DFT results

We ran r²SCAN+D3(BJ) on W2VReS8 in Imm2 and found that its computed band gap is 0.56 eV.
We ran B1WC on Nb3S10V in Pm and found that its computed band gap is 1.49 eV.
When a (10-11)-oriented Ag2Pt3 surface in R-3m (9.6 Å film) is calculated with HSE06, the computed band gap is 0.00 eV.
We ran HSE06 on the (11-20) surface of AgAlSe2 in R-3m (5.6 Å film) and found that its computed band gap is 2.22 eV. Experiment gives bulk AgAlSe2 (chalcopyrite, I-42d) a band gap of 2.55 eV.
We ran HSE06 on CuOPd3 in Pm-3m and found that its computed band gap is 0.00 eV.
We ran HSE06+D3 on a 2D sheet of InS in R-3m (2 layers) and found that its computed band gap is 2.23 eV. Experiment gives bulk InS (Pnnm) a band gap of 1.9 eV (single crystal, 300 K, optical measurements).
When a (001)-oriented Al3Ga2N5 surface in C2/m (9.2 Å film) is calculated with PBEsol, the computed band gap is 1.75 eV. Experimentally, Al3Ga2N5 (alloy, P63mc) has a band gap of 5.0 eV (film, 10 K, band-edge photoluminescence peak).
We ran PBEsol+DMFT on a (010)-oriented FeMnS3 surface in P2_1/m (11.3 Å film) and found that its computed band gap is 0.00 eV.
When the (100) surface of LaRuFeP2 in I-4m2 (9.8 Å film) is calculated with PBEsol, the computed band gap is 0.00 eV.
When a (11-20)-oriented La5NS4 surface in R-3m (4.0 Å film) is calculated with r2SCAN, the computed band gap is 0.00 eV.
We ran HSE06 on TiRuRhIn in F-43m and found that its computed band gap is 0.00 eV.
When CuIrS2 in C2/m is calculated with HSE06, the computed band gap is 1.39 eV.
When a slab model of the (001) surface of GeNbSc (about 7 Å thick (on the ordered crystal's own axes)) is calculated with HSE06, the computed band gap is 0.00 eV.
When a (110)-oriented CuMg2Sc2 surface in I4/mmm (4.6 Å film) is calculated with HSE06, the computed band gap is 0.00 eV.
We ran HSE06 on the (110) surface of Ag2Cu3 in P4/mmm (7.9 Å film) and found that its computed band gap is 0.00 eV.
We ran HSE06 on Fe5GaIr6 in C2/m (remark: not the ground state) and found that its computed band gap is 0.00 eV.